Simulation summary

QSGW with the vertex run on mazorite (Ba₃(PO₄)₂) finished: bandgap E_g (QSGW + vertex) = 9.36 eV, minimum vertical gap E_g,dir at the vertex-corrected QSGW level = 9.39 eV
QSGW with the vertex run on zinc-blende Ge₀.₅Si₀.₅ finished: bandgap E_g (QSGW + vertex) = 1.27 eV, minimum vertical gap E_g,dir at the vertex-corrected QSGW level = 2.53 eV; vs measured: Ge0.5Si0.5 (alloy, amorphous): optical gap 1.43 eV (film, hydrogenated a-Si,Ge:H, about 50 at.% Ge, magnetron sputtered, Tauc plot)
QSGW with the vertex run on MgZnO2 (space group P3m1) finished: bandgap E_g (QSGW + vertex) = 5.24 eV, minimum vertical gap E_g,dir at the vertex-corrected QSGW level = 5.24 eV; vs measured: Mg0.5Zn0.5O (alloy): band gap 4.5 eV (film, metastable solid solution); MgZnO2 (alloy, P63mc): band gap 4.5 eV (film)
QSGW with the vertex run on Ag₂PbSe₂ (space group P3̄m1, no. 164) finished: bandgap E_g (QSGW + vertex) = 1.23 eV, minimum vertical gap E_g,dir at the vertex-corrected QSGW level = 1.35 eV